{"compound": "In2GaPAs2", "space_group": "I-4m2", "method": "PET-OMat-S+D3(BJ) (machine-learned potential)", "B_0 [GPa]": 61}
{"compound": "AlAs", "method": "GFN1-xTB (tight binding)", "remark": "without LO-TO splitting", "highest Γ-point phonon frequency [cm^-1]": 337, "expt.": "highest zone-centre phonon 363 cm⁻¹ (zinc blende, Raman)"}
{"compound": "Li3SrGaTe4", "space_group": "P-43m, cubic", "method": "PW91", "cell volume per atom [Å3/atom]": 32}
{"compound": "Sn3C2Ge", "space_group": "P3m1", "method": "r²SCAN+rVV10", "a-axis length [Å]": 3.588, "lattice parameter c [Å]": 21.61, "density ρ [g/cm³]": 6.241, "mean NN distance [Å]": 2.313, "minimum first-shell distance around C [Å]": 2.181, "maximum distance from C to its first-shell neighbors [Å]": 2.201}